DFT results

Calculations on BiSbS$_{3}$ (C2/m, monoclinic) with PBE+D3(BJ) yield a bulk modulus of 37 GPa. Calculations on Sn$_{2}$CGe (P$\bar{4}$m2, tetragonal) (under 6 GPa pressure) with rev-vdW-DF2 yield a lowest optical phonon at the zone centre (negative if imaginary) of 54.90 cm⁻¹. With PBE, we obtain for V$_{2}$Nb$_{3}$Ta$_{3}$N$_{8}$ (P3m1, trigonal) (-2% uniaxial strain parallel to [11$\bar{2}$0]) a density of states within about 0.4 eV of the Fermi level of 0.123 states/eV per atom. Calculations on VTaO$_{5}$ (P2/m, monoclinic) (under 10 GPa pressure) with r2SCAN0 yield a computed smallest direct gap of 3.193 eV. Calculations on Ni$_{3}$PtCo$_{3}$Fe (P$\bar{4}$m2, tetragonal) with MACE-MPA-0 (machine-learned potential) yield a lowest optical phonon at the zone centre (negative if imaginary) of 117.5 cm⁻¹. Calculations on yttrium orthoniobate (P2/c, monoclinic) with PBEsol yield a static permittivity of 17.1. With r2SCAN, we obtain for W$_{2}$Ta$_{2}$Ge$_{3}$Si$_{5}$ (Pm, monoclinic) an energy of formation of -0.19 eV/atom. Calculations on B8 iron monoxide (P6$_{3}$/mmc, hexagonal) (+3% uniaxial strain parallel to [11$\bar{2}$0]) with LDA yield a density of states within about 0.2 eV of the Fermi level of 0.886 states/eV per atom, a mean Fermi velocity of 1.839 10⁵ m/s and a largest spin moment on one atom of 3.211 μB. In experiments on FeO (Fm-3m), the ordered moment is 4.03 μB (for Fe, for the composition Fe₀.₉₉O, at 8 K, by neutron diffraction, on a powder). Calculations on Pb$_{2}$NaCsI$_{6}$ (P4/mmm, tetragonal) with PBE yield a volume of 52.6 Å³/atom. Calculations on In2YAlN4 (Pm) with PBEsol yield a bulk modulus of 139 GPa. Calculations on Al$_{4}$As$_{3}$Sb (Amm2, orthorhombic) with PET-MAD-S 1.6+D3(BJ) (machine-learned potential) yield an energy of formation of -0.47 eV/atom. Calculations on a freestanding sheet of As$_{4}$S$_{3}$Se$_{3}$ (biaxial in-plane strain ε = +1%) with PBE+D4 yield a computed smallest direct gap of 1.050 eV.